Computed values

The neutral Te vacancy (4-fold site) in Sc3Te4 (space group Cmmm) (28-atom supercell, Sc-rich conditions) was studied in DFT (LDA) (remark: doubtful: it includes the strain energy of another functional's geometry), where its formation enthalpy equals 1.56 eV.

When RbMnBr3 (P63/mmc) is measured, the volume is 31.55 Å³/atom (diffraction). rubidium manganese bromide (space group P63/mmc) was studied in SevenNet-l3i5 (machine-learned potential) (remark: not the ground state), where its atomic volume equals 33.2 A^3/atom.

Y3Zn (space group Cmmm) was studied in DFT-PBEsol, where its density of states within about 0.4 eV of the Fermi energy equals 1.236 states/eV per atom, its Voigt–Reuss–Hill shear modulus equals 30.09 GPa, its Hill-averaged Young's modulus equals 74.90 GPa, its VRH Poisson's ratio equals 0.245, its longitudinal sound velocity vl (polycrystalline) equals 4.135 km/s and its S-wave velocity of the polycrystalline material equals 2.404 km/s.

A W atom occupying a Sc lattice site in Mg6LaSc (space group P4/mmm) (substitution level 1/4) was studied in DFT-r2SCAN, where its a-axis lattice constant equals 5.132 angstrom, its unit-cell edge length c equals 7.313 angstrom, its ⟨dNN⟩ (dopant site, 8-fold coordination) equals 2.895 angstrom and its lattice volume change on a per-atom basis equals -1.908 %.

Within rev-vdW-DF2, Na2BrCl (space group P4/mmm) is found to have an atomic volume of 24.1 A^3/atom.

Within HSE06+D3(BJ), a 2D sheet of Hf2PSe2 (space group R-3m) (2-layer slab) is found to have a calculated band-gap energy of 0.00 eV.

A 2D sheet of ZrVTe4 (space group P2/m) (2-layer slab) was studied in r2SCAN+D3(BJ), where its work function equals 5.25 eV.

Within GW (G₀W₀@r2SCAN), the Ga2AlP2Sb(010) surface (space group Cm) (film thickness 4.0 Å) is found to have a calculated minimum direct energy gap of 3.362 eV.

the IrCo2Pt(100) surface (space group P4/nmm) (film thickness 3.7 Å) was studied in PBEsol+SOC, where its density of states within about 0.2 eV of the Fermi energy equals 1.612 states/eV per atom, its highest spin magnetic moment among all atomic sites equals 1.891 μB and its max. abs. orbital moment on a single atom equals 0.095 μB.

the HgAsP(11-20) surface (space group P3m1) (film thickness 7.0 Å) was studied in DFT-r2SCAN, where its electron affinity (EA) equals 4.49 eV.

the RhCu5(110) surface (space group P4/mmm) (film thickness 7.3 Å) was studied in DFT-r2SCAN, where its work function equals 4.74 eV.

Within DFT (LDA), P substituting for Se (site 4 of 4) in Mo3ReSe8 (space group Imm2) (1 in 16) is found to have a density of states within about 0.4 eV of the Fermi energy of 0.213 states/eV per atom.